DFT results

formula, space group, case, functional, mean atomic volume [Å3/atom], lab value
MnFeCo₆Ga₄, "I4/mmm, tetragonal", -, PBEsol, 11.4, -
Ni3N, P6322, -, HSE06, 9.6, -
CaInI3, P21/m, -, rVV10, 41.2, -
Pb₅SnSe₆, "P3̄m1, trigonal", uniaxial strain ε = +2% along [0001], GFN1-xTB (tight binding), 25.4, -
MgHfCu4, F-43m, -, PBEsol, 14.0, -
ZrHfO₄, "R3̄m, rhombohedral", -, r2SCAN, 10.8, -
Cd4SnSe2Te3, R-3m, -, optPBE-vdW, 28.0, -
α-B, R-3m, +0.8% uniaxial strain along [11-20], r2SCAN, 7.3, unstrained B (R-3m): volume = 7.32 Å³/atom (diffraction)
MoCr₃Al₂C₂, "P3m1, trigonal", -, HSE06, 11.3, -
Cu₂ZnGeTe₄, "C2, monoclinic", -, PBEsol, 26.5, -
MnNi₃Te₂Se₂, "Cmm2, orthorhombic", -, r2SCAN, 20.6, -
CaPbAg₄Ge₂S₈, "P222, orthorhombic", -, HSE06, 22.5, -
hexagonal lithium peroxide, -, input structure in space group P63/mmc, LDA, 7.8, volume = 8.47 Å³/atom (diffraction)
Ta₅Ti₃, "Im3̄m, cubic", -, PET-OMat-S (machine-learned potential), 17.7, -
Hf₂Ti₂SnS₁₀, "C2/m, monoclinic", -, rev-vdW-DF2, 21.1, -
C₄Cl₃CoO₄Sn, "R3, rhombohedral", -, r2SCAN+D3(BJ), 19.8, -